Simulation summary

With DFT (PBEsol), we obtain for MgAl2GeN4 in I-4 (remark: without LO-TO splitting) a maximum zone-center phonon frequency (no LO-TO splitting) of 709 cm-1. Calculations on matlockite-type BaFBr in P4/nmm with DFT (PBEsol) (remark: without LO-TO splitting) yield a maximum zone-center phonon frequency (no LO-TO splitting) of 262 cm-1. With DFT (PBEsol), we obtain for VNbCS in R3m (remark: without LO-TO splitting) a maximum zone-center phonon frequency (no LO-TO splitting) of 676 cm-1. With DFT (PBEsol), we obtain for rocksalt zirconium(III) nitride in Fm-3m ((001)-plane biaxial strain: -1.5%) (remark: without LO-TO splitting) a maximum zone-center phonon frequency (no LO-TO splitting) of 544 cm-1. Calculations on InAl2P2As in I-4m2 ((001)-plane biaxial strain: -1.5%) with DFT (PBEsol) (remark: without LO-TO splitting) yield a maximum zone-center phonon frequency (no LO-TO splitting) of 430 cm-1. With DFT (PBEsol), we obtain for Heusler ZrNi2Ga (remark: without LO-TO splitting) a maximum zone-center phonon frequency (no LO-TO splitting) of 225 cm-1. With DFT (PBEsol), we obtain for marcasite-type RuAs2 in Pnnm (remark: without LO-TO splitting) a maximum zone-center phonon frequency (no LO-TO splitting) of 306 cm-1. Experimentally, LiCoO2 (R-3m) has a highest zone-centre phonon of 595 cm⁻¹ (rhombohedral layered, Raman spectroscopy). With DFT (PBEsol), we obtain for layered LiCoO2 in R-3m (remark: without LO-TO splitting) a maximum zone-center phonon frequency (no LO-TO splitting) of 586 cm-1. With PET-OMAD-S (machine-learned potential), we obtain for NaCl-type tin monoarsenide (remark: without LO-TO splitting) a maximum zone-center phonon frequency (no LO-TO splitting) of 95 cm-1. With DFT (PBEsol), we obtain for TiC2 in P6/mmm (on the lattice of TiB2) (remark: without LO-TO splitting) a maximum zone-center phonon frequency (no LO-TO splitting) of 475 cm-1. With DFT (PBEsol), we obtain for antifluorite Li2Te in Fm-3m (remark: without LO-TO splitting) a maximum zone-center phonon frequency (no LO-TO splitting) of 308 cm-1. Calculations on CoTe in P63/mmc with DFT (PBEsol) (remark: without LO-TO splitting) yield a maximum zone-center phonon frequency (no LO-TO splitting) of 244 cm-1. With DFT (PBEsol), we obtain for TiAl2Ru3 in P4/mmm (remark: without LO-TO splitting) a maximum zone-center phonon frequency (no LO-TO splitting) of 344 cm-1. With PET-MAD-S 1.6 (machine-learned potential), we obtain for RuWN in P4/nmm (remark: without LO-TO splitting) a maximum zone-center phonon frequency (no LO-TO splitting) of 684 cm-1. With PET-OMAD-S (machine-learned potential), we obtain for LaIn3 in Pm-3m (remark: without LO-TO splitting) a maximum zone-center phonon frequency (no LO-TO splitting) of 138 cm-1. Calculations on B2 ruthenium monoaluminide in Pm-3m ((001)-plane biaxial strain: +2.4%) with SevenNet-0 (machine-learned potential) (remark: without LO-TO splitting) yield a maximum zone-center phonon frequency (no LO-TO splitting) of 169 cm-1. With AM05, we obtain for hcp elemental thallium (remark: without LO-TO splitting) a maximum zone-center phonon frequency (no LO-TO splitting) of 86 cm-1. As measured, SrMoO4 (I41/a) has a highest zone-centre phonon of 887 cm⁻¹ (powder, Raman). With DFT (PBEsol), we obtain for scheelite-type strontium molybdate(VI) (remark: without LO-TO splitting) a maximum zone-center phonon frequency (no LO-TO splitting) of 881 cm-1. With PET-OMat-S (machine-learned potential), we obtain for YP6 in Pm-3m (remark: without LO-TO splitting) a maximum zone-center phonon frequency (no LO-TO splitting) of 543 cm-1. Calculations on AlB2-type tantalum diboride in P6/mmm with DFT (PBE) (remark: without LO-TO splitting) yield a maximum zone-center phonon frequency (no LO-TO splitting) of 791 cm-1. Calculations on B2 HfRu in Pm-3m with DFT (PBEsol) (remark: without LO-TO splitting) yield a maximum zone-center phonon frequency (no LO-TO splitting) of 171 cm-1. Calculations on BAlP2 in P-4m2 with DFT (PBEsol) (remark: without LO-TO splitting) yield a maximum zone-center phonon frequency (no LO-TO splitting) of 666 cm-1. Calculations on NaSn in P4/mmm with DFT (PBEsol) (remark: without LO-TO splitting) yield a maximum zone-center phonon frequency (no LO-TO splitting) of 180 cm-1. Calculations on fluorite-type lanthanum dihydride in Fm-3m ((001)-plane biaxial strain: -0.5%) with DFT (PBE) (remark: without LO-TO splitting) yield a maximum zone-center phonon frequency (no LO-TO splitting) of 942 cm-1.